Calculated properties

Calculations on YPdGa (P$\bar{6}$2m) (ε$_{biax}$ = -1.6% in the (0001) plane) with CHGNet 0.3.0 (machine-learned potential) yield a volume of 20.0 Å³ per atom. With PBEsol, we obtain for FePO$_{4}$ (I4$_{1}$/a) (under 6 GPa) a net magnetic moment of 0.83 μB per atom. Calculations on Fe4PtPd3 (C2/m) with PBEsol yield a lattice constant a of 8.314 Å, a lattice constant b of 3.783 Å, a lattice constant c of 7.554 Å, a density of 11.57 g/cm³, a mean distance to the nearest neighbour of 2.637 Å and a β of the conventional cell of 117.0 °. Calculations on La2GaAl2Pb (P-6m2) with HSE06 (remark: doubtful: it includes the strain energy of another functional's geometry) yield a formation energy of -0.62 eV per atom. Calculations on Cd3Hg5O8 (P1) (at 8 GPa) with HSE06+D3(BJ) yield a theoretical smallest direct gap of 1.528 eV. With WC, we obtain for BaF2 (P63/mmc) an onset of strong absorption (10 per μm) of 6.848 eV, a reflectance at 589 nm of 6.783 %, a refractive index at 589 nm of 1.704, an extinction coefficient at 589 nm of 0.000, a refractive index at 193 nm of 2.039 and an extinction coefficient at 193 nm of 0.012. Experiment gives BaF2 (Fm-3m) a refractive index of 1.42 (at 10000 nm). Calculations on CuSc$_{2}$AlO$_{5}$ (P3m1) with LDA+U yield a volume of 10.7 Å³ per atom. With r2SCAN+D3(BJ), we obtain for C$_{18}$H$_{12}$N$_{4}$ (P$\bar{1}$) (under 2 GPa) a volume of 9.3 Å³ per atom. Experimentally, C18H12N4 (P-1) at ambient pressure has a volume of 11.19 Å³/atom (295 K, diffraction). With MACE-MPA-0 (machine-learned potential), we obtain for VW5Sn2 (P-4m2) a volume of 16.5 Å³ per atom. Calculations on La$_{4}$AsSe$_{7}$ (P$\bar{4}$m2) with PBEsol yield a density of 6.644 g/cm³, a mean distance to the nearest neighbour of 2.986 Å, a lattice constant a of 4.128 Å, a lattice constant c of 17.35 Å and a mean distance from the Se site to its first shell of neighbours of 3.038 Å. With r2SCAN, we obtain for WMnFeGa (P4222) a density of states within about 0.4 eV of the Fermi level of 0.408 states/eV per atom and an energy relative to the F-43m order of 74.99 meV/atom. Calculations on Hf$_{3}$Zr$_{2}$TiCu$_{6}$ (Cmm2) with PET-MAD-S 1.6 (machine-learned potential) yield a lowest optical phonon at the zone centre (negative if imaginary) of 35.55 cm⁻¹.